Computed values

Q: What does DFT-HSE06 give for ZnSc₂S₄ thiospinel?
A: The formation energy from the elements is -1.81 eV atom⁻¹.

Task: estimate the r²SCAN linear response, Monte Carlo result for beta-FeSe (P4/nmm).
Answer: antiferromagnetic ordering temperature T_N from linear-response exchange parameters 244 K

Task: estimate the DFT-PBE result for MnCrF₅ (C2/c).
Answer: V/N 13.3 Å³ per atom
When MnCrF5 (C2/c) is measured, the volume is 13.26 Å³/atom (diffraction).

Q: What does DFT-r2SCAN give for Cs₂Tl₂Al₃F₁₃ (P4mm)?
A: The formation energy from the elements is -3.33 eV atom⁻¹.

Q: What does DFT-r2SCAN give for ZnRu₂Se₄S (Pca2₁)?
A: The shear modulus μ is 79 GPa and the Young's modulus is 195 GPa.

Task: estimate the DFT-r2SCAN result for NaMoO₂ (R3̄m) (non-spin-polarized).
Answer: formation energy from the elements -1.81 eV atom⁻¹

Q: What does DFT-r2SCAN give for DyAsS (Pnma)?
A: The formation energy from the elements is -1.81 eV atom⁻¹.

Task: estimate the DFT-HSE06 result for CsSiCl₃ (R3m).
Answer: calculated VBM–CBM gap 3.29 eV

Task: estimate the DFT-r2SCAN result for ordered Sn₀.₆Ge₀.₄O₂ (P4₂/mnm).
Answer: net spin moment 0.00 μB per atom

Q: What does DFT-PBEsol give for Ca₂YF₇ (C2/c)?
A: The V/N is 12.6 Å³ per atom.

Task: estimate the DFT-r2SCAN result for Mn₃Rh₄Sb (I4/mmm).
Answer: formation energy from the elements -0.53 eV atom⁻¹

Task: estimate the r²SCAN+U result for RbTiF₄ (Cmcm).
Answer: formation energy from the elements -3.54 eV atom⁻¹

Task: estimate the DFT-PBE result for CeRe₂Si (Cmcm).
Answer: formation energy from the elements -0.15 eV atom⁻¹

Q: What does r²SCAN+rVV10 give for LaAgCd₂Te₄ (P3m1)?
A: The density ρ is 5.96 g/cc, the energy above the lowest-energy combination of other phases is 47 meV per atom and the cohesive energy of the solid is 3.34 eV atom⁻¹.

Task: estimate the r²SCAN+U+rVV10 result for FeNBr₂ (C2).
Answer: maximum local moment m_max 3.60 μB, magnetization 0.00 T and energy gain of the FM state over the most stable alternative spin configuration -1 meV per magnetic atom

Q: What does DFT-HSE06 give for La₃MnPO₃Te (P4/nmm)?
A: The formation energy from the elements is -2.72 eV atom⁻¹.